SiTe$_2$ (space group C2/c, monoclinic)
functional: HSE06+D3
theoretical VBM–CBM gap: 1.38 eV

wurtzite CdS, -1.5% uniaxial strain along [1-100]
functional: HISS+SOC
theoretical VBM–CBM gap: 2.65 eV
experiment: unstrained CdS (P63mc): band gap 2.5 eV

Rh3Ir (space group Pm-3m), -3% uniaxial strain along [001]
functional: HSE06
theoretical VBM–CBM gap: 0.00 eV

CdScGaSe2Te2 (space group C2)
functional: r²SCAN50+SOC
theoretical VBM–CBM gap: 4.50 eV

SnSi7 (space group I-42m), at 2 GPa
functional: PBE0
theoretical VBM–CBM gap: 1.58 eV

BaAuO2 (space group C2/m)
functional: PBEsol+D3
theoretical VBM–CBM gap: 0.98 eV

InGa$_2$AlSbAs$_3$ (space group Amm2, orthorhombic)
functional: r²SCAN
theoretical VBM–CBM gap: 0.00 eV

ilmenite-type MgGeO3 (space group R-3), +1.5% biaxial strain in the (10-10) plane
functional: OFR2
theoretical VBM–CBM gap: 3.82 eV
experiment: unstrained MgGeO3 (Pbca): optical gap 5.68 eV (polycrystal, 295 K, diffuse reflectance)

CuAu-ordered GaAlN2 (space group P-4m2), +2.25% shear strain between [100] and [001]
functional: GGA-PBEsol
theoretical VBM–CBM gap: 2.74 eV

HfCoGe (space group P4/nmm)
functional: r²SCAN
theoretical VBM–CBM gap: 0.00 eV

MgScTa (space group I4mm)
functional: HSE06
theoretical VBM–CBM gap: 0.00 eV

Ba$_3$As$_2$Bi (space group P-62m, hexagonal)
functional: r²SCAN+D3(BJ)
theoretical VBM–CBM gap: 0.32 eV